LaAlNb2O8 (C2)
functional: SevenNet-l3i5 (machine-learned potential)
lowest zone-center optical phonon frequency (negative if imaginary): -33.39 1/cm

NiPd (R-3m)
functional: DFT-PBEsol
near-Fermi-level density of states (DOS, window half-width ≈ 0.2 eV): 1.581 states/eV per atom
avg. Fermi velocity vF: 2.648 10⁵ m/s
spin polarization ratio near the Fermi energy: -65.95 %
maximum local spin moment: 0.772 μ_B

GaSc2BN4 (Pm), lattice fixed to that of GaAl2BN4
functional: DFT-r2SCAN
hole effective mass (harmonic mean over directions): 1.322 m_0

Rb2SnO2 (P2_12_12_1), (001) biaxial strain, ε = -1%
functional: DFT-PBE
longest Sn bond length in the first coordination shell: 2.114 Å
out-of-plane strain ε⊥ for the (001) orientation: 0.299 %

RbCl (Pm-3m), +1.2% biaxial strain in the (110) plane
functional: RPBE
cell volume per atom: 36.7 Å³/atom
measured: unstrained RbCl (Fm-3m): volume 35.63 Å³/atom (diffraction)

Y2PtZn (P4/mmm), +1% biaxial strain in the (001) plane, other dimensions held
functional: BLYP
near-Fermi-level density of states (DOS, window half-width ≈ 0.2 eV): 0.615 states/eV per atom
avg. Fermi velocity vF: 4.721 10⁵ m/s
strain energy per atom: 2.410 meV per atom
mean in-plane stress σ∥ (positive = tensile): 1.681 GPa

Sc2InN3 (C2/m)
functional: DFT-PBEsol
calculated energy band gap: 0.77 eV

NiZnO2 (R-3m), lattice fixed to that of SnZnO2
functional: rev-vdW-DF2
net spin moment: 0.48 μB per atom

CaRuO3 (I4/mcm), lattice fixed to that of SrRuO3
functional: DFT-r2SCAN
mean nearest-neighbor separation: 2.100 Å
⟨d⟩ from the Ca site to its 12 NNs: 2.798 Å

Sb4STe5 (Pm)
functional: HSE06@PBE
calculated smallest direct gap: 0.463 eV

W5Ge4Si6 (Cm)
functional: DFT-PBEsol
unit-cell parameter a: 12.58 Å
unit-cell edge length b: 3.246 Å
cell length c: 10.27 Å
theoretical density: 10.92 g/cm3
mean nearest-neighbor separation: 2.608 Å
conventional unit cell angle β: 90.05 deg

ZrSiO4 (P2_1/c)
functional: DFT-r2SCAN
theoretical density: 5.050 g/cm3
mean nearest-neighbor separation: 1.821 Å
unit-cell parameter a: 5.299 Å
unit-cell edge length b: 4.580 Å
cell length c: 5.280 Å
conventional unit cell angle β: 109.8 deg
measured: ZrSiO4 (zircon, I41/amd): density 4.56 g/cm³ (theoretical density)

ZrS2 (Fm-3m)
functional: GFN1-xTB (tight binding)
avg. Fermi velocity vF: 0.909 10⁵ m/s
energy per atom referenced to the P42/nmc structure: 31.35 meV per atom

SiSn (Cm), -0.75% strain applied along the [010] axis
functional: DFT-r2SCAN
near-Fermi-level density of states (DOS, window half-width ≈ 0.2 eV): 0.032 states/eV per atom
strain energy per atom: 0.517 meV per atom
longitudinal stress in uniaxial tension (+) or compression (−): -0.809 GPa

ScInN2 (R-3m)
functional: DFT (LDA)
hole effective mass (harmonic mean over directions): 0.409 m_0

Ag
functional: DFT-PBE
near-Fermi-level density of states (DOS, window half-width ≈ 0.2 eV): 0.275 states/eV per atom
avg. Fermi velocity vF: 13.93 10⁵ m/s
polycrystalline shear modulus in the Voigt-Reuss-Hill approximation: 27.53 GPa
Young's modulus (Voigt–Reuss–Hill average): 75.04 GPa
single-crystal elastic constant C11: 110.9 GPa
single-crystal elastic constant C12: 81.27 GPa
measured: shear modulus 28 GPa (single crystal), Young's modulus 76 GPa (fcc, annealed), C11 124 GPa (single crystal, 300 K), C12 93.4 GPa (fcc, 298 K)